Formula & Symmetry & Case & Theory & Remark & Result & experiment \\
\hline
C$_{12}$H$_{6}$Te$_{6}$ & C2/c & - & rVV10 & doubtful & effective mass of electrons 1.35 mₑ & - \\
NiGe$_{3}$S$_{4}$ & Pmmm & - & MACE-MPA-0 (machine-learned potential) & - & incompressibility 78 GPa & - \\
Hf$_{2}$VRu & P4/mmm & - & r2SCAN+SOC & not the ground state & mean density of states in a window of roughly ±0.2 eV centred on E$_{F}$ 0.540 states/eV per atom; maximum local spin moment 2.047 μB; maximum magnitude of the site-projected orbital moment 0.092 μB & - \\
Y$_{2}$Mo$_{2}$O$_{7}$ pyrochlore & - & [001] axis strained uniaxially by +1.6% & DFT (PBEsol) & - & atomic volume 12.1 Å^3/atom & unstrained Y2Mo2O7 (Fd-3m): volume 12.17 Å³/atom (diffraction) \\
MgPd$_{6}$In & P4/mmm & - & AM05 & - & mean density of states in a window of roughly ±0.2 eV centred on E$_{F}$ 1.000 states/eV per atom & - \\
Ba3Mg2Cu2Sb4 & P-3m1 & - & SevenNet-l3i5+D3(BJ) (machine-learned potential) & - & isotropic shear modulus μ (Hill approximation) 20.50 GPa; aggregate Young's modulus Y (VRH) 53.39 GPa; C$_{11}$ 79.93 GPa; C$_{12}$ 38.45 GPa; C$_{13}$ 28.82 GPa; C$_{33}$ 60.05 GPa & - \\
Li$_{2}$MgSiS$_{4}$ & I$\bar{4}$ & under biaxial strain of -1% in the (001) plane & r2SCAN meta-GGA & - & atomic volume 20.0 Å^3/atom & - \\
La2FeCoO6 & R-3 & -0.75% uniaxial strain along [0001] & HSE06 hybrid DFT & - & magnetization M 0.50 Bohr magnetons per atom & - \\
ordered Ga$_{0.4}$Al$_{0.6}$As$_{0.2}$Sb$_{0.8}$ & Cm & - & TASK & - & theoretical band gap 1.23 eV & - \\
TaPdTe$_{4}$ & Cm & under biaxial strain of -0.5% in the (100) plane & r2SCAN+rVV10 & - & lattice constant a 14.16 Å; unit-cell parameter b 3.799 Å; lattice constant c 6.455 Å; calculated density 8.308 g/cm³; mean distance to the closest neighbouring atom 2.706 Å; shortest bond length from Pd to its first coordination sphere 2.715 Å & - \\
Sn$_{2}$MnTe$_{2}$F$_{2}$ & P$\bar{4}$m2 & - & r2SCAN meta-GGA & - & effective mass of electrons 0.31 mₑ & - \\
ordered Cd$_{0.5}$Hg$_{0.25}$Zn$_{0.25}$Se$_{0.25}$Te$_{0.75}$ & Pmm2 & - & DFT (PBEsol) & - & lowest q = 0 optical phonon frequency ν$_{opt}$ (minus sign if imaginary) 24.30 cm^-1 & - \\
C$_{6}$H$_{6}$BrN & P2$_{1}$/m & 3 GPa & HSE06+D3(BJ) & - & theoretical band gap 4.61 eV & - \\
Ag$_{9}$NTe$_{3}$ & Pm$\bar{3}$m & - & BEEF-vdW & - & atomic volume 22.3 Å^3/atom & - \\
CSe2 & Pa-3 & - & rev-vdW-DF2 & - & theoretical band gap 2.32 eV & - \\
Nb$_{4}$Al$_{3}$Mo$_{2}$ & P$\bar{3}$m1 & - & MACE-MPA-0 (machine-learned potential) & without LO-TO splitting & highest Γ-point phonon frequency 343 cm^-1 & - \\
Zr$_{2}$Co$_{2}$GeSb & I$\bar{4}$2d & - & MACE-MPA-0 (machine-learned potential) & - & isotropic shear modulus μ (Hill approximation) 67.50 GPa; aggregate Young's modulus Y (VRH) 176.1 GPa; C$_{11}$ 254.2 GPa; C$_{12}$ 95.44 GPa; C$_{13}$ 96.56 GPa; C$_{33}$ 264.0 GPa & - \\
Mg$_{2}$ZnAs$_{2}$ & Ibam & [001] axis strained uniaxially by -1.5% & HSE06 hybrid DFT & - & theoretical smallest valence-to-conduction band gap at the same k-point 0.582 eV & - \\
Fe$_{5}$Ga$_{3}$ & Cmmm & - & rMS-RPBEl & doubtful: it includes the strain energy of another functional's geometry & E$_{f}$ -0.08 eV atom⁻¹ & - \\
FePd$_{2}$Se$_{2}$ & Ibam & [010] axis strained uniaxially by -1.6% & PBEsol+DMFT & - & maximum PM-phase persistent d-shell moment 0.569 μB; max. d-shell μ$_{inst}$ 1.876 μB; quasiparticle mass enhancement factor m*/m$_{b}$ 1.608 & - \\
CrPd3 & I4/mmm & -2.4% biaxial strain in the (001) plane & SevenNet-l3i5 (machine-learned potential) & - & strain energy 9.977 meV/atom; average in-plane stress (tensile positive) -4.823 GPa & - \\
InGa3Sb2As2 & R3m & at 8 GPa & optPBE-vdW & - & isotropic shear modulus μ (Hill approximation) 28.55 GPa; aggregate Young's modulus Y (VRH) 76.70 GPa; C$_{11}$ 125.2 GPa; C$_{12}$ 63.29 GPa; C$_{13}$ 54.50 GPa; C$_{33}$ 139.6 GPa & - \\
Rh$_{2}$CoAl$_{3}$ & P4/mmm & - & PBEsol+SOC & - & magnetization M 0.04 Bohr magnetons per atom & - \\
tetragonal CHN & - & 3 GPa & vdW-DF-cx & - & theoretical smallest valence-to-conduction band gap at the same k-point 6.234 eV & - \\